DFT results

Task: estimate the r2SCAN result for AlO₂H in Pmn2₁, #31.
Answer: bulk modulus 175 GPa
In experiments on AlO2H (Pmn21), the bulk modulus is 152 GPa (powder, static compression).

Q: What does r²SCAN+rVV10 give for SnPbAu₆ in P4/nmm, #129?
A: The density is 15.70 g/cm³, the energy above competing phases is 77 meV/atom, the cohesive energy is 3.66 eV/atom and the states at Fermi level is 0.45 per eV per atom.

Task: estimate the r2SCAN result for Rb2CaInOF5 in I4mm.
Answer: net moment 0.00 μB/atom

Task: estimate the r2SCAN result for UDyO₄ in I4₁/amd, #141.
Answer: bulk modulus 212 GPa

Q: What does PET-MAD corrected by r²SCAN, by classical dynamics give for Ag₂Se in P2₁/c, #14 (element: Ag, temperature: 600, vacancies: 0)?
A: The log tracer diffusion coefficient of Ag (or its upper limit) at 600 K in the perfect crystal is -4.61 log₁₀ of cm²/s, the log10 of Ag's ionic conductivity (or its upper limit) at 600 K in the perfect crystal, in dynamics under a potential corrected by DFT is 0.74 S/cm and the activation energy of Ag's diffusion in the perfect crystal, in dynamics under a potential corrected by DFT is 0.10 eV.

Task: estimate the HSE06 result for ZnBeTe2 in Pna21.
Answer: calculated band gap 2.74 eV

Q: What does r²SCAN+rVV10 give for ThRb₂O₃ in C2/m, #12?
A: The bulk modulus is 65 GPa.

Q: What does HSE06+D3 give for CaMg4S5 in R3m?
A: The calculated least direct gap is 4.32 eV and the density is 2.78 g/cm³.

Task: estimate the r²SCAN+rVV10 result for Mo₆K₂Se₃S₃ in P6̄, #174.
Answer: volume 21.7 Å³/atom

Q: What does HSE06 give for AcRbTe₂ in R3̄m, #166?
A: The volume is 43.9 Å³/atom.

Task: estimate the r²SCAN+rVV10 result for the (107) surface plane of NbAs in I4₁md, #109.
Answer: surface energy 2.32 J/m2

Q: What does r2SCAN give for marcasite-type RuAs₂ in Pnnm, #58?
A: The shear modulus is 119 GPa and the Young's modulus is 288 GPa.

Task: estimate the r²SCAN+rVV10 result for Sn₂Cd₃TeI₄Br₄ in P3m1, #156.
Answer: net moment 0.00 μB/atom

Q: What does r2SCAN give for the (100) surface plane of Ni₂NbTa₃ in Fmm2, #42 (no spin)?
A: The surface energy is 2.87 J/m2.

Task: estimate the r²SCAN+rVV10 result for LaSiTe₃ in P2₁/c, #14.
Answer: density 5.69 g/cm³, energy above competing phases 1 meV/atom and cohesive energy 4.33 eV/atom

Task: estimate the r2SCAN result for Ga₄ZnBe₃As₄Te₄ in P222₁, #17.
Answer: volume 23.4 Å³/atom

Task: estimate the r2SCAN result for K4ZnO3 in Cc.
Answer: energy of formation -1.36 eV/atom

Task: estimate the r2SCAN result for the (001) surface plane of GeAs₂O₅ in Pbcn, #60 (remark: may be polar).
Answer: surface energy 0.90 J/m2

Q: What does an optimally tuned hybrid (PBE-based) give for ZnTeO₄ in P2₁/c, #14?
A: The tuned share of exact exchange at short range is 25.4 % and the spread of the Wannier function that it's tuned on is 0.85 Å².

Task: estimate the r2SCAN result for Al₂PtIr₂Ta₃Sb in I4̄m2, #119.
Answer: density 12.79 g/cm³, energy above competing phases 18 meV/atom and cohesive energy 6.64 eV/atom

Task: estimate the r2SCAN result for H at an interstitial site (Hᵢ) in MgLu₂SiO₆ in P2₁/c, #14.
Answer: binding energy of one added H atom -3.39 eV, volume that one added H atom takes up 3.2 Å³ and change of the cell's net moment with one H atom added 1 μB

Task: estimate the HSE06 result for InMgAsTe in Pca2₁, #29.
Answer: calculated least direct gap 1.83 eV and calculated band gap with spin-orbit coupling 1.65 eV

Q: What does RPBE give for AgAl4O7 in C2/m (compare: mixture)?
A: The band gap in RPBE is 0.32 eV.

Task: estimate the r2SCAN result for HfScTlSe₄ in Pnma, #62.
Answer: density 6.91 g/cm³, energy above competing phases 27 meV/atom and cohesive energy 4.71 eV/atom